Computed values

Cs2CrClBr5 [I4mm], (001) plane strained biaxially by -1.2% by DFT-HSE06 => largest local magnetic moment (spin contribution) 3.041 μB
K7NaO4 [Imm2] by DFT-r2SCAN => lattice parameter along the a axis 8.264 Å, lattice parameter b 8.591 Å, lattice parameter c 8.194 Å, ρ 2.059 g/cm3, mean distance to the closest neighbouring atom 2.524 Å
Ga4AlInN6 [R3] by DFT-r2SCAN => effective mass of electrons 0.19 m0
2H-NbSe2 [P63/mmc], +1.5% uniaxial strain along [1-100] by r2SCAN+D3(BJ) => mean atomic volume 22 Å3/atom [experiment: unstrained NbSe2 (P63/mmc): volume = 21.44 Å³/atom (diffraction)]
Sn2CrTe2F2 [P-4m2] by DFT-r2SCAN (remark: not the ground state) => formation energy per atom -1.0 eV atom⁻¹
KRbNaHoF6 [P4/nmm] by DFT-r2SCAN => largest local magnetic moment (spin contribution) 3.889 μB
C7H9NO6S [P-1], under an applied pressure of 1.5 GPa by PBEsol+D3 => calculated minimum direct band gap 3.211 eV
SnO2 (tin dioxide) [Pbca] by rigid-ion Morse (force field) => mean atomic volume 12 Å3/atom [experiment: SnO2 (P42/mnm): volume = 11.92 Å³/atom (diffraction)]